First-principles data

tetragonal NpRa2S6 (P42/nmc), Np-237 Moessbauer spectrometry by r2SCAN+rVV10 => Np Mössbauer isomer shift with respect to NpAl2 3 mm/s
monoclinic NiScY (P21/m) by r²SCAN => plasma energy ħω_p 2.17 eV, v_F,rms 1.91 ×10⁵ m/s, interconnect figure of merit ρλ 21.7 ×10⁻¹⁶ Ω m², minimum plasma frequency 1.61 eV, largest principal value of ω_p 2.96 eV, electrical resistivity times electron mean free path (ρ·λ) for transport along the best axis 11.9 ×10⁻¹⁶ Ω m²
tetragonal ordered YIn0.75Al0.25 (P4/mmm) by r²SCAN => real part of the dielectric function at 633 nm -3.4, ε_2 at 633 nm 27
monoclinic C9H5ClINO (P21/c) by r2SCAN+rVV10 => hull distance 423 meV per atom, cohesive energy of the solid 5.04 eV per atom, volumetric mass density 2.15 g/cm^3, ΔE_f with SOC 0.042 eV per atom
orthorhombic Fe2SrOS2 (Pmmn) by r²SCAN => average on-site plus induced spin moment μ_s per Fe 4 μ_B
orthorhombic Ga2ScY (Amm2) by r²SCAN => ε″ (interband, 0.5 eV) 34, ε″ (interband, 0.75 eV) 27, ε″ (interband, 1 eV) 24, ε″ (interband, 1.25 eV) 21, ε″ (interband, 1.5 eV) 19, ε″ (interband, 2 eV) 16
trigonal InSb3F18 (P-3c1) by r2SCAN+rVV10 => hull distance 0.0 meV per atom, cohesive energy of the solid 3.76 eV per atom, volumetric mass density 4.65 g/cm^3, ΔE_f with SOC -2.526 eV per atom
K2NHS2O6 (C2/c) by r²SCAN => mean atomic volume 14 A^3/atom; vs measured: volume 13.85 Å³/atom (diffraction)
trigonal Zr2HfSe6 (P-3m1) by r2SCAN+rVV10 => average partial charge on hafnium by Bader partitioning 2.09 e, average partial charge on zirconium by Bader partitioning 2.03 e, average partial charge on selenium by Bader partitioning -1.02 e
cubic IrLuBa2O6 (Fm-3m) by r²SCAN => elastic constant C11 308 GPa, elastic constant C12 83.5 GPa, elastic constant C44 70.9 GPa
triclinic C10H9BrN4S (P-1) by r2SCAN+rVV10 => average Bader volume per C atom 9.8 Å³, average Bader volume per H atom 6.0 Å³, average Bader volume per N atom 13.1 Å³, average Bader volume per S atom 30.5 Å³, average Bader volume per Br atom 35.5 Å³
orthorhombic Ra2Ge (Pnma) by r²SCAN => reflectance at 450 nm 50 %, reflectance at 550 nm 49 %, reflectance at 633 nm 53 %, reflectance at 650 nm 53 %
SnGe (F-43m) by r²SCAN => density of states at the Fermi level 0.003 per eV per atom
tetragonal In3Lu5O (I4/mcm) by r²SCAN => mean atomic volume 24 A^3/atom
orthorhombic SnAuCa4N2 (Amm2) by r²SCAN => elastic constant C44 28.9 GPa, elastic constant C55 20.9 GPa, elastic constant C66 30.3 GPa
tetragonal ZnCo2Zr3 (P4/mmm) by r²SCAN => logarithmic derivative of the magnetic moment with respect to volume 1.21, inverse volume compressibility 126 GPa
tetragonal BiInPt2Hf2 (I-42d) by r2SCAN shifted to the HSE06 gap => computed excess of the optical onset over the energy gap 0.45 eV, E_onset (direct absorption, α = 10/μm) 1.60 eV, α_direct at λ = 589 nm 24 per μm, maximum theoretical PV efficiency for a 0.5-micrometer-thick absorber (direct absorption only) 20.2 %
monoclinic Hg2YRbF8 (C2/m) by r²SCAN => nearest-neighbour bond length d(Hg–F) 2.21 Å, nearest-neighbour bond length d(Y–F) 2.23 Å, nearest-neighbour bond length d(Rb–F) 2.71 Å
orthorhombic La3Li4Ge4 (Immm) by r²SCAN => real part of the dielectric function at 633 nm 8.7, ε_2 at 633 nm 15
L12 Pd3Sn (Pm-3m) by r²SCAN => density of states at the Fermi level 0.21 per eV per atom
TaNbMn2 (Fm-3m) by r²SCAN => real part of the dielectric function at 633 nm 22, ε_2 at 633 nm 40
TiO(IO3)2 (Cmc21) by r2SCAN+rVV10 => I quadrupolar coupling magnitude 973 MHz, highest nuclear quadrupole resonance frequency of iodine 286 MHz
orthorhombic Al16Ni9La2 (Immm) by r²SCAN => ε″ (interband, 3 eV) 17, ε″ (interband, 5 eV) 9.7
La5IrSi2 (Pnma) by r²SCAN => density of states at the Fermi level 0.65 per eV per atom
TaNb14V (P4/mmm) by r²SCAN => Ta-5d N(E_F) per eV per Ta atom 1.09, Nb-4d N(E_F) per eV per Nb atom 1.02, V-3d N(E_F) per eV per V atom 0.76
cubic CuIrCoGe (F-43m) by r²SCAN => average on-site plus induced spin moment μ_s per Co 1.2 μ_B
ScMg2Ni (Cmcm) by r²SCAN => Mg quadrupolar coupling magnitude 5.17 MHz, highest nuclear quadrupole resonance frequency of magnesium 1.55 MHz, EFG V_zz (Ni) -4.24 ×10²¹ V/m², asymmetry parameter η of the Ni EFG tensor 0.02, Ni quadrupolar coupling magnitude 16.6 MHz, highest nuclear quadrupole resonance frequency of nickel 8.30 MHz
tetragonal ordered CaNi2Ge0.5Si1.5 (P-4m2) by r²SCAN => EFG V_zz (Ca) 1.07 ×10²¹ V/m², asymmetry parameter η of the Ca EFG tensor 0.20, Ca quadrupolar coupling magnitude 1.06 MHz, highest nuclear quadrupole resonance frequency of calcium 0.226 MHz, EFG V_zz (Ge) -9.57 ×10²¹ V/m², asymmetry parameter η of the Ge EFG tensor 0.00
monoclinic Ce2LiO2S2 (C2/m) by r²SCAN => EFG V_zz (Li) -0.29 ×10²¹ V/m², asymmetry parameter η of the Li EFG tensor 0.02, Li quadrupolar coupling magnitude 0.282 MHz, highest nuclear quadrupole resonance frequency of lithium 0.141 MHz, EFG V_zz (O) 0.53 ×10²¹ V/m², asymmetry parameter η of the O EFG tensor 0.15
Li2ZnGeO4 (Pc) by r²SCAN => elastic constant C44 46.5 GPa, elastic constant C55 46.7 GPa, elastic constant C66 39.7 GPa, elastic constant C15 -0.4 GPa, elastic constant C25 -0.8 GPa, elastic constant C35 0.6 GPa
Y4Co3Ga16 (P4/mmm) by r²SCAN => unscreened plasma energy of the conduction electrons 2.72 eV, lowest of the three principal unscreened plasma energies 1.52 eV, lowest bulk plasmon energy 14.80 eV, percentage of solar radiation absorbed by an opaque slab 41 %, luminous transmittance of a 10 nm thick film 14 %, hyperbolic window width 0.00 eV
Cs3Tm(PO4)2 (P-3m1) by r²SCAN => enthalpy of formation -2.8 eV per atom